PBEsol predicts that AuAl$_{2}$Bi$_{2}$ (C2/c) (-1% uniaxial strain along [001]) has a volume of 23.3 Å³ per atom.

PBE gives a sheet of VPtS2Se2 a work function of 5.53 eV.

PBEsol predicts that MgHg$_{3}$ZnTe$_{5}$ (Imm2) (+1.5% biaxial strain in the (100) plane) has a lattice constant a of 4.485 Å, a lattice constant b of 4.612 Å, a lattice constant c of 32.40 Å, a density of 6.589 g/cm³, a mean distance to the nearest neighbour of 2.772 Å and a shortest distance from Zn to its first shell of neighbours of 2.670 Å.

revPBE gives GaAlP2 (P-4m2) (+1% biaxial strain in the (001) plane) an energy relative to the unstrained cell of 1.630 meV/atom and a mean in-plane stress, positive in tension of 1.240 GPa.

revTPSS gives Cu$_{2}$NiSn (Amm2) (+2.4% uniaxial strain along [010]) a density of states within about 0.2 eV of the Fermi level of 0.444 states/eV per atom.

HSE06@PBE gives Mo2Se3Te (P3m1) (+1.5% uniaxial strain along [0001]) a theoretical band gap of 1.09 eV. Experimentally, Mo2Se3Te (alloy, P63/mmc) has an optical gap of 1.42 eV (1 layer, photoluminescence peak).

PBEsol predicts that PrNi$_{2}$B$_{2}$C (I4/mmm) (-1.2% biaxial strain in the (110) plane) (remark: doubtful: the cells may be in different spin or electronic states, so their differences needn't come from the stated change) has a density of states within about 0.2 eV of the Fermi level of 1.547 states/eV per atom, a spin polarisation near the Fermi level of 71.42 %, a largest spin moment on one atom of 1.724 μB and an energy relative to the unstrained cell of 2.339 meV/atom.

PBEsol gives Co3Pt2Pd (P4/mmm) (+1.6% uniaxial strain along [110], other dimensions held) a net moment of 1.11 μB per atom.

PBEsol gives CaTi$_{2}$SnO$_{6}$ (Fm$\bar{3}$m) a theoretical smallest direct gap of 1.491 eV.

PBE gives HfWN$_{2}$ (P$\bar{6}$) (-2.25% biaxial strain in the (0001) plane) a lattice constant a of 5.135 Å, a lattice constant c of 5.926 Å, a density of 14.37 g/cm³, a mean distance to the nearest neighbour of 2.076 Å, a shortest distance from N to its first shell of neighbours of 1.989 Å and a longest distance from N to its first shell of neighbours of 2.201 Å.

PBEsol predicts that Sc$_{2}$AlAs$_{3}$ (P$\bar{6}$m2) has a volume of 19.7 Å³ per atom.

PBE0@PBE gives Ge2Si (I-4m2) (-2% biaxial strain in the (110) plane) a theoretical smallest direct gap of 1.353 eV.

MACE-MPA-0 (machine-learned potential) gives In$_{7}$P$_{5}$As$_{2}$ (R3m) (+2.4% uniaxial strain along [0001]) a volume of 27.8 Å³ per atom.

r2SCAN predicts that Sr$_{2}$CoF$_{6}$ (Cmce) has a net moment of 0.33 μB per atom.

LDA predicts that lanthanum aluminate (Imma) (at 9 GPa) has a lattice constant a of 5.230 Å, a lattice constant b of 7.389 Å, a lattice constant c of 5.245 Å, a density of 7.010 g/cm³ and a mean distance to the nearest neighbour of 1.977 Å. Experimentally, LaAlO3 (rhombohedral perovskite, R-3c) at ambient pressure has a density of 6.51 g/cm³.

MACE-MPA-0 (machine-learned potential) gives Ge2Sn4S3Se3 (P2/m) a volume of 24.7 Å³ per atom.

PBEsol predicts that La$_{2}$PtO$_{4}$ (I4/mmm) has a density of states within about 0.2 eV of the Fermi level of 0.279 states/eV per atom.

PBE0@PBE gives Sn$_{3}$MgO$_{4}$ (Amm2) (+1.6% biaxial strain in the (001) plane, other dimensions held) a theoretical smallest direct gap of 3.623 eV.

LDA (VWN) predicts that TiHfSe$_{4}$ (P$\bar{3}$m1) (remark: doubtful) has a density of states within about 0.2 eV of the Fermi level of 0.217 states/eV per atom.

EAM (force field) gives FeCo2Pt4 (R-3m) a bulk modulus of 233 GPa.

RPBE gives Sn3Se2 (P21/m) a density of states within about 0.2 eV of the Fermi level of 0.213 states/eV per atom.

r2SCAN predicts that AuAgTl$_{6}$ (R$\bar{3}$m) (remark: doubtful) has a density of states within about 0.2 eV of the Fermi level of 0.435 states/eV per atom.

PBEsol predicts that AlVO$_{3}$ (Pm$\bar{3}$m) has a lowest optical phonon at the zone centre (negative if imaginary) of -275.3 cm⁻¹.

GFN1-xTB (tight binding) gives InBAl$_{2}$P$_{4}$ (Pm) a lowest optical phonon at the zone centre (negative if imaginary) of 60.80 cm⁻¹.